Calculated properties

EuCrPoO₆ (space group P3̄1c, #163)
functional: r²SCAN
V/N: 13 Å^3/atom

Zr₂Ti₃In₃ (space group Immm, #71)
functional: r²SCAN
V/N: 20 Å^3/atom

Mg₃Pd₂Si (space group C2/m, #12)
functional: r²SCAN
V/N: 18 Å^3/atom

Ba3CaSb2O9 (space group P-3m1)
functional: r²SCAN
V/N: 15 Å^3/atom
observed: Ba3CaSb2O9 (C2/c): volume = 15.42 Å³/atom (298 K, diffraction)

Tl₄Sc₃PaTe₈ (space group R3̄m, #166)
functional: r²SCAN+rVV10
V/N: 32 Å^3/atom

LaAu (space group Cmcm, #63)
functional: r²SCAN
V/N: 28 Å^3/atom

VPt₆Sb (space group P4/mmm, #123)
functional: r²SCAN
V/N: 16 Å^3/atom

FrCeAgS₃ (space group Cmcm, #63)
functional: r²SCAN+rVV10
V/N: 28 Å^3/atom

NbV3Mn4 (space group Pmmm)
functional: r²SCAN
V/N: 14 Å^3/atom

Cs₂Pa₂NpSe₆ (space group C2/m, #12)
functional: r²SCAN+rVV10
V/N: 36 Å^3/atom

TlInGeCl6 (space group P312)
functional: r²SCAN+rVV10
V/N: 30 Å^3/atom

RbNa₃Pa₄S₁₂ (space group Im3̄, #204)
functional: r²SCAN+rVV10
V/N: 26 Å^3/atom

LaCeOs2P2O2 (space group P4mm)
functional: r²SCAN
V/N: 17 Å^3/atom

Sr11Ca (space group P4/mmm)
functional: r²SCAN
V/N: 56 Å^3/atom

Sc₂PtAu (space group Fm3̄m, #225)
functional: r²SCAN
V/N: 19 Å^3/atom

Sc₅ZrAl₆ (space group Immm, #71)
functional: r²SCAN
V/N: 19 Å^3/atom

GaP (space group P4₂/mnm, #136)
functional: r²SCAN
V/N: 21 Å^3/atom
observed: GaP (F-43m): volume = 20.24 Å³/atom (diffraction)

YP5O14 (space group P1)
functional: r²SCAN
V/N: 13 Å^3/atom
observed: YP5O14 (Pnma): volume = 12.38 Å³/atom (296 K, diffraction)

La₃CuAl (space group C2/m, #12)
functional: r²SCAN
V/N: 28 Å^3/atom

MnNiPd2 (space group P4/mmm)
functional: r²SCAN
V/N: 14 Å^3/atom

Ba₆Sn₂F (space group P2₁/c, #14)
functional: r²SCAN
V/N: 43 Å^3/atom

Li₄InSbO₆ (space group C2, #5)
functional: r²SCAN
V/N: 10 Å^3/atom

SrAuP (space group P6̄m2, #187)
functional: r²SCAN
V/N: 23 Å^3/atom

Ti₂S₃ (space group R3̄, #148)
functional: r²SCAN
V/N: 18 Å^3/atom